Calculated properties

tetragonal intermetallic IrCo2 in I4/mcm / MACE-MPA-0 (machine-learned potential) / formation energy 0.41 eV per atom
ZrVPd2Si4 in P4/mmm / DFT-PBEsol / formation energy -0.56 eV per atom
orthorhombic ordered Zr0.25Ti0.75O2 in C222 / SevenNet-0 (machine-learned potential) / formation energy -3.14 eV per atom
Hf5GaSn3 in P63/mcm / DFT-PBEsol / formation energy -0.56 eV per atom
monoclinic PdNi3Ge4 (palladium nickel germanide) in Pm / MACE-MPA-0 (machine-learned potential) / formation energy -0.33 eV per atom
orthorhombic ordered Sn0.25Ge0.75S in Cmmm / DFT-PBEsol / formation energy -0.30 eV per atom
hexagonal ordered Mg7Al0.5Ga0.5 in P-6m2 / optB88-vdW (remark: doubtful: it includes the strain energy of another functional's geometry) / formation energy -0.01 eV per atom
hexagonal intermetallic Pt2Al in P6_3/mmc / SevenNet-l3i5 (machine-learned potential) / formation energy -0.82 eV per atom [observed: Pt2Al (Pmma): formation enthalpy -264 kJ/mol (quoted from the de Boer 1988 and Pretorius 1991 compilations)]
BiTaC2 in R3m / PET-OMat-S+D3(BJ) (machine-learned potential) / formation energy 0.75 eV per atom
tetragonal CoPd3Ni2Si3 (cobalt palladium nickel silicide) in I-4m2 / DFT-r2SCAN / formation energy -0.09 eV per atom
orthorhombic Ta3CS2 in Amm2 / MACE-MPA-0 (machine-learned potential) (remark: doubtful: it relaxed to a cell whose proportions differ from the given one's by over 8%) / formation energy -0.39 eV per atom
trigonal IrNi3Si2 (iridium nickel silicide) in P-3m1 / DFT-r2SCAN (remark: doubtful: it includes the strain energy of another functional's geometry) / formation energy -0.50 eV per atom